maghrebite (MgAl2(AsO4)2(OH)2·8H2O): calculated and measured properties

Volume
- lab: 8.80 Å³/atom (diffraction)
- calculated, the RPA on the volume (on r2SCAN's orbitals): 8.6 Å³/atom
- calculated, r2SCAN meta-GGA: 8.5 Å³/atom

Density
- lab: 2.46 g/cm³ (maghrebite, triclinic, X-ray density from cell)
- calculated, derived from the RPA on the volume (on r2SCAN's orbitals): 2.52 g/cm³
- calculated, r2SCAN meta-GGA: 2.55 g/cm³